Simulation summary

Q: What does DFT (PBE) give for Pb₂Hg₂SeTe₃ (space group Cm, No. 8) (uniaxial [010] strain of +2.4%)?
A: The atomic volume is 36 A^3/atom.

Task: estimate the DFT (PBEsol) result for InAlP₂ (space group F-43m, No. 216).
Answer: volumetric mass density 3.708 g/cc, average nearest-neighbor distance ⟨dNN⟩ 2.419 Å and a 11.34 Å

Q: What does revTPSS give for Sc2BGe2 (space group I4/mmm)?
A: The D(E) averaged from about 0.2 eV below to about 0.2 eV above EF is 0.566 states/eV per atom.

Q: What does DFT (PBEsol) give for Li3AsO4 (space group Pmn21)?
A: The a is 6.259 Å, the cell length b is 5.377 Å, the lattice constant c is 4.949 Å, the volumetric mass density is 3.185 g/cc and the average nearest-neighbor distance ⟨dNN⟩ is 1.793 Å.
Experiment gives Li3AsO4 (Pmn21) a = 6.276 Å (powder X-ray diffraction, on the paper's own axes) and a density of 3.07 g/cm³ (orthorhombic, 288 K).

Q: What does DFT (PBE) give for niobium arsenide (space group I4₁md, No. 109) ((001)-plane biaxial strain: +2.4%)?
A: The atomic volume is 18 A^3/atom.
In experiments on unstrained NbAs (I41md), the volume is 17.39 Å³/atom (diffraction).

Task: estimate the DFT (PBEsol) result for InP (space group R-3m).
Answer: bulk elastic modulus 60 GPa
In the lab, InP (F-43m) shows a bulk modulus of 72.9 GPa.

Q: What does PET-OMat-S (machine-learned potential) give for paraelectric lithium niobate (space group R-3c, No. 167) ((11-20)-plane biaxial strain: +1%)?
A: The strain energy per atom is 2.043 meV atom⁻¹ and the average in-plane normal stress (+ tensile, − compressive) is 2.918 GPa.

Q: What does PET-OMat-S (machine-learned potential) give for Au2CuSn3 (space group P-3m1) (+2% uniaxial strain along [1-100], other dimensions held)?
A: The strain energy per atom is 2.756 meV atom⁻¹ and the stress along the uniaxial loading direction (positive for tension) is 1.908 GPa.

Task: estimate the DFT (PBEsol) result for chalcopyrite magnesium silicon nitride (remark: without LO-TO splitting).
Answer: top zone-centre optical mode 866 cm^-1
Measurements on MgSiN2 (wurtzite-derived orthorhombic, Pna21) find a highest zone-centre phonon of 1026 cm⁻¹ (powder, Raman).

Q: What does DFT-LDA give for RuVO4 (space group Cmmm) (+1% biaxial strain in the (001) plane, other dimensions held)?
A: The D(E) averaged from about 0.2 eV below to about 0.2 eV above EF is 0.584 states/eV per atom.

Task: estimate the SevenNet-l3i5+D3(BJ) (machine-learned potential) result for Mg₃ZnO₄ (space group P-3m1, No. 164) (P-3m1 chemical order, 25% hetero-pairs).
Answer: formation enthalpy -2.4 eV atom⁻¹

Task: estimate the DFT (PBEsol) result for lonsdaleite (C) (space group P63/mmc) (remark: without LO-TO splitting).
Answer: top zone-centre optical mode 1314 cm^-1
As measured, C (diamond, Fd-3m) has a highest zone-centre phonon of 1332 cm⁻¹ (single crystal, Raman).

Task: estimate the DFT (r2SCAN) result for chromium nitride (space group I4/mmm, No. 139) (external pressure of 2.5 GPa).
Answer: net magnetization 0.0 Bohr magnetons per atom

Q: What does DFT (PBEsol) give for Zr₂TiMoN₄ (space group I-4m2, No. 119)?
A: The D(E) averaged from about 0.2 eV below to about 0.2 eV above EF is 0.544 states/eV per atom.

Task: estimate the DFT (PBE) result for In₃GaO₆ (space group R3, No. 146) ((0001)-plane biaxial strain: +3%).
Answer: average in-plane normal stress (+ tensile, − compressive) 8.983 GPa

Q: What does GFN1-xTB (tight binding) give for Mo₄SSe₇ (space group Cm, No. 8) (remark: doubtful: it relaxed to a cell whose proportions differ from the given one's by over 8%)?
A: The atomic volume is 20 A^3/atom.